Simulation summary

With DSH, we obtain for Ba2ThCu2S5 [C2/m] a computed widest gap near the Fermi level of 2.180 eV and a computed gap between filled and empty levels of 2.180 eV. Experimentally, it has a band gap of 1.86 eV (single crystal, single-crystal optical measurement).